DFT results

Task: estimate the r2SCAN meta-GGA result for tetragonal Pd$_5$YK$_2$As$_2$ (I4/mmm).
Answer: formation energy -0.7 eV per atom

Task: estimate the r2SCAN meta-GGA result for tetragonal AlGaP$_2$ (211) (I$\bar{4}$2d).
Answer: surface energy 1.2 J/m²

Task: estimate the r2SCAN meta-GGA result for trigonal Nd$_{28}$C$_2$O$_{41}$ (P3).
Answer: density 7.08 g/cm³ and energy above competing phases 46 meV/atom

Task: estimate the r2SCAN+rVV10 result for 6R-TaS2 (R3m).
Answer: volume 19 Å³ per atom
In experiments on TaS2 (Fmm2), the volume is 35.06 Å³/atom (diffraction).

Task: estimate the r2SCAN meta-GGA result for rhombohedral Ti$_3$N$_2$Cl$_2$ (0001) (R$\bar{3}$m).
Answer: surface energy 0.0 J/m²

Task: estimate the HSE06 hybrid DFT result for monoclinic Mg$_3$As$_2$O$_8$ (P2$_1$/c).
Answer: calculated least direct gap 6.02 eV, calculated band gap with spin-orbit coupling 6.00 eV, density 3.36 g/cm³ and energy above competing phases -36 meV/atom

Task: estimate the r2SCAN meta-GGA result for trigonal CrAl$_{15}$N$_{16}$ (P3m1).
Answer: magnetic moment 0.0 μB per atom

Q: What does r2SCAN meta-GGA give for monoclinic Cd$_4$MgO$_5$ (C2/m)?
A: The formation energy is -1.6 eV per atom.

Task: estimate the r2SCAN meta-GGA result for the (20-21) surface of NiPt (P63/mmc).
Answer: surface energy 1.8 J/m²

Task: estimate the HSE06 hybrid DFT result for orthorhombic InLi$_6$N$_3$ (Pnma).
Answer: calculated band gap 2.6 eV

Task: estimate the RPBE result for trigonal Al$_{19}$Co$_8$Li$_9$ (P$\bar{3}$1m) (compare: mixture).
Answer: volume in RPBE 13.23 Å³ per atom and formation energy in RPBE -0.327 eV per atom

Task: estimate the the study of adsorption in HSE06 (starting from r2SCAN's structures) result for the (0001) surface of Mn13Ge2I24 (P-3) (slab: large).
Answer: adsorption energy of H by HSE06 -0.38 eV

Q: What does r2SCAN meta-GGA give for hexagonal Sn$_2$Al$_7$Th$_6$CsSi$_9$ (P$\bar{6}$m2)?
A: The calculated band gap is 0.0 eV.

Q: What does r2SCAN+rVV10 give for Sc5N7 (P4/mmm)?
A: The shear modulus is 55 GPa and the Young's modulus is 145 GPa.

Task: estimate the r2SCAN+rVV10 result for tetragonal Ta$_7$Se$_2$S (P4/nmm).
Answer: formation energy -0.5 eV per atom

Task: estimate the r2SCAN meta-GGA result for hexagonal KZnSiO$_5$B (P6$_5$) (spin-paired calculation).
Answer: calculated band gap 4.3 eV

Q: What does r2SCAN+rVV10 give for PdSnTe3 (R-3m)?
A: The exfoliation energy is 33.0 meV/Å² and the exfoliation energy without the dispersion term is 14.7 meV/Å².

Q: What does r2SCAN meta-GGA give for tetragonal Ta$_2$B (I4/mcm)?
A: The states at Fermi level is 0.438 per eV per atom.

Q: What does r2SCAN+U give for the (110) surface of Y3Al3Mo2O12 (Ia-3d) (remark: may be polar)?
A: The surface energy is 1.9 J/m².

Task: estimate the r2SCAN meta-GGA result for monoclinic Y$_2$GeSi (P2$_1$/m).
Answer: magnetic moment 0.0 μB per atom

Task: estimate the r2SCAN meta-GGA result for cubic GaSc$_3$As$_4$ (P$\bar{4}$3m).
Answer: shear modulus 12 GPa and Young's modulus 35 GPa

Q: What does r2SCAN meta-GGA give for monoclinic Pd$_8$Os$_8$Ti$_3$Hf$_9$ (001) (C2/m) (remark: on (001), next to Pd)?
A: The barrier to splitting gaseous H2O in r2SCAN is 0.56 eV, the barrier to splitting adsorbed H2O in r2SCAN is 0.99 eV and the transition-state energy for splitting H2O in r2SCAN is 0.56 eV.

Task: estimate the r2SCAN+U result for monoclinic Mo$_2$Ni$_2$CuLaSr$_2$O$_{12}$ (P2$_1$).
Answer: volume 12 Å³ per atom

Q: What does HSE06+D3 give for tetragonal AlCd$_2$AgTe$_4$ (I$\bar{4}$)?
A: The calculated least direct gap is 1.83 eV, the calculated band gap with spin-orbit coupling is 1.57 eV, the density is 5.77 g/cm³ and the energy above competing phases is 5 meV/atom.